First-principles data

compound; space group; system; method; remark; result; experimental value
W₃MoSe₈; P6̄m2; -2% biaxial strain parallel to (0001); HSE06@PBE; -; calculated band gap 1.3 eV; -
Al₂PAs; R3m; -1% biaxial strain parallel to (0001); SevenNet-l3i5 (machine-learned potential); -; "energy relative to the unstrained cell 2.398 meV/atom; mean in-plane stress, positive in tension -1.747 GPa"; -
TaWNi₃Cu; R3m; -; r²SCAN; -; density of states within about 0.2 eV of the Fermi level 1.114 states/eV per atom; -
Ta₂NbC₃; Immm; -; SevenNet-0 (machine-learned potential); -; lowest optical phonon at the zone centre (negative if imaginary) 64.71 cm⁻¹; -
quadruple perovskite BiMn₇O₁₂; Cm; -; r²SCAN; -; largest spin moment on one atom 3.930 μB; -
ZnGeAs₂; R3m; shear strain of +5.4% between the [11̄00] and [0001] directions; LDA; doubtful: the k-mesh, or the interpolation on it, may be too coarse; "density of states within about 0.2 eV of the Fermi level 0.166 states/eV per atom; mean Fermi velocity 4.671 10⁵ m/s"; -
GaAlSb2; P3m1; -; GGA-PBE; -; "density 4.689 g/cm³; mean distance to the nearest neighbour 2.692 Å; lattice constant a 4.388 Å; lattice constant c 14.45 Å; mean distance from the Sb site to its 4 nearest neighbours 2.695 Å"; -
GaAl₂As₂Sb; Imm2; -; PBE+D3(BJ); -; volume 25 Å³ per atom; -
Ga4SeTe5; Cm; on the lattice of Sb4SeTe5; rVV10; -; "mean distance to the nearest neighbour 2.760 Å; mean distance from the Ga site to its first shell of neighbours 2.915 Å"; -
MoZrTiS₆; -; sheet; GGA-PBE; -; calculated band gap 0.0 eV; -
MgCo₆Si₆; P6/mmm; -; MACE-MPA-0 (machine-learned potential); -; energy of formation -0.4 eV per atom; -
ZrSi₃O₈; Fmm2; -; SevenNet-0 (machine-learned potential); -; energy of formation -2.9 eV per atom; -
FeIr₂Ni; P6̄m2; -; GGA-PBEsol; -; net moment 0.3 μB per atom; -
Li₂CuI₃; P3̄m1; -; GGA-PBEsol; -; bulk modulus 30 GPa; -
YCl₃; -; sheet, under an in-plane biaxial strain of -1.5%; GGA-PBE; -; lowest optical phonon at the zone centre (negative if imaginary) 56.17 cm⁻¹; -
CuSbTe₂; R3̄m; -; r²SCAN; -; volume 26 Å³ per atom; -
CaTe; P6₃/mmc; -; r²SCAN; -; volume 40 Å³ per atom; CaTe (Fm-3m): volume = 31.93 Å³/atom (diffraction)
In₂Ga₃As₅; C2; -2.4% uniaxial strain parallel to [100]; PBE+D3; -; volume 26 Å³ per atom; -
AlB2Sb3; P-6m2; -; PBE+D3(BJ); -; density of states within about 0.4 eV of the Fermi level 0.329 states/eV per atom; -
ScSb₃Se₂Te₄; R3m; -; LDA; doubtful: it includes the strain energy of another functional's geometry; energy of formation -0.4 eV per atom; -
CoCuAl; F-43m; +1% biaxial strain in the (111) plane; GGA-PBE; -; "density of states within about 0.2 eV of the Fermi level 1.033 states/eV per atom; mean Fermi velocity 2.570 10⁵ m/s; spin polarisation near the Fermi level -42.65 %; largest spin moment on one atom 0.725 μB; energy relative to the unstrained cell 0.137 meV/atom; mean in-plane stress, positive in tension 0.227 GPa"; -
WAs₂; I4/mmm; -; LDA; -; "density of states within about 0.2 eV of the Fermi level 0.631 states/eV per atom; mean Fermi velocity 5.365 10⁵ m/s"; -
Sc₄GaN₅; C2/m; -; GGA-PBE; -; bulk modulus 197 GPa; -
simple cubic Bi; -; P = 1 GPa; r²SCAN+rVV10; -; "density of states within about 0.2 eV of the Fermi level 0.516 states/eV per atom; mean Fermi velocity 18.05 10⁵ m/s"; -